Simulation summary

CsLa2CuSe4 (Cmcm), neutral La vacancy defect (Vac(La)), 32-atom cell; DFT-r2SCAN; average displacement of first-nearest-neighbor atoms away from the defect site: 0.054 Å; maximum displacement of a host atom from its unrelaxed position: 0.270 Å
hexagonal Nb5Ge3, neutral O in an interstitial position (O(i)), 32-atom cell; LAK; electronic DOS in a window of about ±0.4 eV centered on the Fermi energy: 0.551 states/eV per atom
SiSbSe3 (R-3); HSE06+D3(BJ); volume: 24.7 Å³/atom
Ti2Pd (Fmmm); DFT-r2SCAN; a-axis lattice constant: 4.384 Å; b-axis lattice constant: 4.386 Å; c-axis lattice parameter: 9.938 Å; ρ: 7.026 g/cc; avg. NN distance rNN: 2.733 Å; mean interatomic distance between titanium and its 14 nearest neighbouring atoms: 2.932 Å
MgZn3O4 (Cmcm), substitutional Li on the Mg site (Li(Mg)), 1 in 4; optPBE-vdW; theoretical max. energy gap near EF: 1.690 eV; theoretical energy gap between occupied and unoccupied states: 0.000 eV [lab value: Mg0.25Zn0.75O (alloy, wurtzite, P63mc): band gap 3.8 eV (film, 300 K, optical absorption)]
YRu2Zn2C (P4/mmm), N substituting for C, 1 in 4; DFT-HSE06; electronic DOS in a window of about ±0.4 eV centered on the Fermi energy: 0.295 states/eV per atom
CoAgCu5 (P1), substitutional Pd on the Cu site (Pd(Cu)) (next to 1 Ag, 1 Co and 10 Cu), 1 in 20; WC; electronic DOS in a window of about ±0.4 eV centered on the Fermi energy: 0.675 states/eV per atom; total magnetization of the cell: 0.086 μB; largest single-site spin moment (m_max): 1.664 μB
CaBiS2Cl (C2/m), Sb substituting for Bi, 1 in 6; MACE-MPA-0 (machine-learned potential); substitution energy E_sub: 0.24 eV
Ag3PSe4 (Pmn21), substitutional Ir on the P site (Ir(P)), 1 in 4; PET-OMat-S (machine-learned potential); substitution energy E_sub: 1.30 eV
Y5Ge3O (P63/mcm), substitutional Sc on the Y site (Sc(Y)) (8-fold site), 1 in 20; DFT-HSE06 (remark: doubtful: it includes the strain energy of another functional's geometry); substitution energy E_sub: -0.04 eV
B4P3Sb (I-42m); PBEsol+D3(BJ); electron band mass: 0.30 m_e
MgCdHg2Se4 (P-1); DFT (LDA) (remark: doubtful: it includes the strain energy of another functional's geometry); enthalpy of formation: -0.50 eV atom⁻¹
Ti3MnFe2 (P4/mmm), Pt substituting for Fe, 25% Pt; optB88-vdW; electronic DOS in a window of about ±0.4 eV centered on the Fermi energy: 0.565 states/eV per atom; total magnetization of the cell: 0.000 μB; largest single-site spin moment (m_max): 0.000 μB
Ti2Ag (I4/mmm), substitutional Ta on the Ag site (Ta(Ag)), 1 in 9; HISS; electronic DOS in a window of about ±0.4 eV centered on the Fermi energy: 0.378 states/eV per atom
Ga3NAsSb (Imm2), (010) surface, 5.9 Å film; DFT-PBEsol (remark: doubtful: the k-mesh, or the interpolation on it, may be too coarse); electronic DOS in a window of about ±0.2 eV centered on the Fermi energy: 0.170 states/eV per atom
Ti4In2C (I41/amd), (001) surface, 19.1 Å film; DFT-HSE06 (remark: doubtful: it includes the strain energy of another functional's geometry); surface formation energy: 1.19 J m⁻²